First-principles data

compound & space group & case & method & remark & electronic part of the relative permittivity (ε$_{el}$) & measured \\
\hline
tellurobismuthite (Bi$_{2}$Te$_{3}$) & - & structure relaxed with r2SCAN+D4 & r2SCAN & - & 23.0 & electronic permittivity = 85 (in the basal plane) \\
rock-salt CaS & Fm-3m & on the r2SCAN structure & r2SCAN with independent particles and G0W0's gap & - & 4.09 & - \\
8H hexagonal perovskite LiBa$_{4}$Ta$_{3}$O$_{12}$ & - & - & PBEsol & - & 4.78 & - \\
NdAlO3 & R-3c & - & B3LYP & - & 4.02 & - \\
chrysoberyl (BeAl$_{2}$O$_{4}$) & - & - & r2SCANh & - & 2.93 & - \\
h-YInO$_{3}$ & - & - & r2SCAN & - & 4.05 & - \\
Na2W2O7 & Cmce & - & HSEsol & - & 2.98 & - \\
diamond (C) & - & - & r2SCAN0 & - & 5.53 & electronic permittivity = 5.7 (diamond) \\
B1 MgO & - & single point on the r2SCAN geometry & r2SCAN with independent particles and HSE06's gap & - & 2.84 & electronic permittivity = 2.944 (single crystal, 300 K) \\
low-BaSi$_{2}$O$_{5}$ & - & structure relaxed with r2SCAN+D4 & r2SCAN & - & 2.64 & - \\
Sr$_{2}$YNbO$_{6}$ & P2$_{1}$/c & - & PBE & - & 4.58 & - \\
orthorhombic GdAlO$_{3}$ & - & single point on the r2SCAN geometry & HSE06 & on the structure from r²SCAN & 3.92 & - \\
TbMnO3 & Pnma & - & HSEsol & - & 4.90 & electronic permittivity = 5.5 (orthorhombic perovskite, single crystal, along b, fit to infrared reflectivity) \\
NdScO3 & Pnma & - & HSE06 & - & 4.24 & - \\
rocksalt MgS & - & single point on the r2SCAN geometry & HSE06 & on the structure from r²SCAN & 4.95 & electronic permittivity = 5.11 (rock-salt) \\
MgTe$_{2}$O$_{5}$ & Pbcn & - & PBE0 & - & 3.85 & - \\
NiTa$_{2}$O$_{6}$ & P4$_{2}$/mnm & - & PBE+D3 & - & 6.64 & - \\
tetragonal ZrO$_{2}$ & - & - & r2SCANh & - & 4.83 & electronic permittivity = 4.9 (tetragonal, orientation average) \\
Bi$_{4}$O$_{3}$(BO$_{3}$)$_{2}$ & P2$_{1}$/c & - & PBE0 & - & 4.63 & - \\
magnesite (MgCO$_{3}$) & R$\bar{3}$c & - & B3LYP & - & 2.59 & - \\
Cs$_{2}$W$_{3}$O$_{9}$(TeO$_{3}$) & P6$_{3}$ & - & RPBE & it relaxed far from the starting structure & 3.94 & - \\
chalcopyrite CuGaS$_{2}$ & - & - & r2SCAN+D3 & - & 7.39 & electronic permittivity = 6.15 (chalcopyrite) \\
ZnWO$_{4}$ & P2/c & - & PBE+U & - & 5.10 & - \\
cubic Sc$_{2}$O$_{3}$ & - & - & r2SCANh & - & 4.02 & electronic permittivity = 4 (square of refractive index) \\
BaY$_{2}$ZnO$_{5}$ & Pnma & structure relaxed with r2SCAN+D4 & r2SCAN & - & 4.20 & - \\
rock-salt PbTe & Fm-3m & - & BLYP & - & 23.9 & electronic permittivity = 33.4 (cubic, 300 K) \\
tremolite Ca$_{2}$Mg$_{5}$Si$_{8}$O$_{22}$(OH)$_{2}$ & - & - & r2SCAN+D3 & - & 2.64 & - \\
perovskite KMgF$_{3}$ & - & - & HSE06+D3 & - & 2.00 & electronic permittivity = 1.85 (single crystal, infrared reflectivity at room temperature) \\
rock-salt RbF & Fm-3m & - & PBE+D3 & - & 2.09 & electronic permittivity = 1.93 \\
catangasite (Ca$_{3}$Ga$_{3}$TaSi$_{2}$O$_{14}$) & - & structure relaxed with r2SCAN+D4 & r2SCAN & - & 3.28 & - \\
calcite CaCO3 & R-3c & - & B3LYP & - & 2.52 & electronic permittivity = 2.683 (calcite, in the basal plane, extrapolated from visible refractive index, refractive index dispersion) \\
hübnerite (MnO$_4$W) & - & based on the r²SCAN-rVV10 crystal structure & HSE06 & on the structure from r²SCAN+rVV10 & 5.01 & electronic permittivity = 6.25 (monoclinic wolframite-type, single crystal, along c, 10 K, polarized infrared reflectivity) \\